DFT results

compound & symmetry & system & functional & remark & result & experiment \\
\hline
kagome Fe$_3$Sn$_2$ & - & - & vdW-DF2 & - & P-wave velocity 4.12 km s⁻¹; speed of sound (shear) 2.32 km s⁻¹; characteristic Debye temperature Θ 294 K & - \\
BaMnO3 & P63mc & - & HSEsol & in its own antiferromagnetic order & net spin moment 0.00 μB/atom & - \\
yttrium gallium garnet (Y$_3$Ga$_5$O$_{12}$) & - & - & DFT-LDA & - & static dielectric constant ε$_0$ 12.6 & static permittivity 12.6 (garnet) \\
Magnéli phase V5O9 & P-1 & - & vdW-DF3-opt2 & - & ΔH$_f$ -2.56 eV per atom & formation enthalpy -3380.4 kJ/mol (298 K) \\
D023 ZrAl$_3$ & - & - & SCAN & - & ΔH$_f$ -0.52 eV per atom & formation enthalpy -206.4 kJ/mol (D023 tetragonal (tI16), 298 K, solution calorimetry in liquid Al) \\
MnP-type PdGe & Pnma & - & r2SCAN meta-GGA & - & V/N 16.1 Å³/atom & volume 15.75 Å³/atom (diffraction) \\
CsCl-type TmZn & - & - & revPBE+D3 & - & B$_0$ 71 GPa & bulk modulus 70.7 GPa (300 K) \\
lead bismuth vanadium oxide (Pb$_3$BiV$_3$O$_{12}$) & No. 9 & on the r2SCAN structure & TASK & - & calculated direct gap E$_g$^dir 3.36 eV & - \\
Rb(H$_2$SeO$_3$)(HSeO$_3$) & No. 19 & - & r2SCAN+rVV10 & - & V/N 13.2 Å³/atom & volume 13.84 Å³/atom (diffraction) \\
Nb$_2$CAs MAX phase & - & - & PBE0 & - & unit cell dimension a 3.317 angstrom; cell parameter along the c axis 11.836 angstrom & a = 3.31, c = 11.9 Å (MAX phase) \\
anatase (TiO$_2$) & - & - & rev-vdW-DF2 & - & unit cell dimension a 3.793 angstrom; cell parameter along the c axis 9.571 angstrom & a = 3.78, c = 9.49 Å (anatase) \\
Zn$_3$P$_2$S$_8$ & No. 118 & - & vdW-DF-cx & - & V/N 20.8 Å³/atom & volume 21.31 Å³/atom (diffraction) \\
titanium aluminum carbide (Ti$_3$AlC$_2$) & No. 194 & - & B3LYP & the same as without the splitting, since it is a metal in B3LYP & highest zone-center phonon frequency with LO-TO splitting 667 cm⁻¹ & - \\
2H-ZnS & - & - & HSE06 hybrid DFT & - & B$_0$ 75 GPa & bulk modulus 76 GPa (single crystal) \\
Nd2Te3 & Pnma & - & HSEsol & 4f levels left out & calculated bandgap energy 0.24 eV & Nd2Te3 (phase not stated): band gap 0.8 eV \\
YNi$_2$B$_2$C & No. 139 & - & DFT (PBEsol) & - & shear modulus of a randomly oriented polycrystal 79.7 GPa; E$_{iso}$ 211 GPa; polycrystalline Poisson's ratio ν 0.324; elastic tensor component C$_{11}$ 303 GPa; elastic tensor component C$_{12}$ 151 GPa; elastic tensor component C$_{13}$ 151 GPa & C11 294 GPa (300 K, ultrasound), C12 143.9 GPa (77 K, ultrasonic phase method), C13 125 GPa (single crystal, 300 K, resonant ultrasound spectroscopy) \\